With PET-OMat-S (machine-learned potential), we obtain for CuAu-ordered In₀.₅Ga₀.₅P (No. 115) a bulk modulus of 67 GPa. With Stillinger-Weber (force field), we obtain for Cd₆HgSeTe₆ (No. 8) a bulk modulus of 44 GPa. With GFN1-xTB (tight binding), we obtain for ordered GaP₀.₆As₀.₄ (No. 44) (using the In₅P₃As₂ cell parameters) a bulk modulus of 28 GPa. Calculations on AlGa₂P₃ (No. 156) with MACE-MPA-0 (machine-learned potential) yield a bulk modulus of 85 GPa. With PBE, we obtain for Sn₃N₄ (No. 159) a bulk modulus of 110 GPa. In the lab, Sn3N4 (γ, spinel, Fd-3m) shows a bulk modulus of 149 GPa (equation of state). With r²SCAN+D3(BJ), we obtain for arsenolite (As₂O₃) a bulk modulus of 14 GPa. In experiments on As2O3 (Fd-3m), the bulk modulus is 7 GPa (synchrotron powder XRD equation of state). With PET-OMat-S+D3(BJ) (machine-learned potential), we obtain for ordered Sc₀.₈In₀.₂N (No. 139) a bulk modulus of 196 GPa. Calculations on Zr₂CP (No. 123) with r²SCAN yield a bulk modulus of 174 GPa.